Calculated properties

| formula | space group | system | method | remark | magnetic moment [μB per atom] | experiment |
|---|---|---|---|---|---|---|
| Cs4RhO4 | C2/m | (010) surface, 13.2 Å film | HISS | - | 0.33 | - |
| VRuCoGa | F-43m | - | MS-B86bl | - | 0.25 | VRuCoGa (alloy, Pm-3m): saturation moment per atom 0.21 μB (5 K, VSM magnetisation isotherm up to 40 kOe) |
| (11-20)-oriented FeCoPt surface | P-6m2, hexagonal | 4.1 Å slab | AM05 | - | 1.76 | - |
| (110)-oriented ScInMnSe3 surface | Cmcm, orthorhombic | 3.7 Å slab | HSE06 | not the ground state | 0.83 | - |
| Cs2CdNiF6 | Fm-3m, cubic | - | r2SCAN | not the ground state | 0.20 | - |
| Zr2VSe6 | C2/m, monoclinic | - | HSE03 | - | 0.16 | - |
| Ba2RuAlO6 | Fm-3m, cubic | - | PBEsol | not the ground state | 0.28 | - |
| (101)-oriented RhCo2 surface | P4/nmm, tetragonal | 10.0 Å slab | optPBE-vdW | - | 1.20 | - |
| Co2Pt2Ni3 | C2/m, monoclinic | - | PBEsol | - | 0.90 | - |
| (001)-oriented MnAlSi surface | P4/nmm, tetragonal | 11.4 Å slab | PBEsol | - | 0.60 | - |
| (100)-oriented Fe2Pd8Sb surface | C2/m, monoclinic | 6.7 Å slab | r2SCAN | - | 0.80 | - |
| Sc4CoCu3 | P4/mmm | (110) surface, 8.9 Å film | PBEsol | - | 0.00 | - |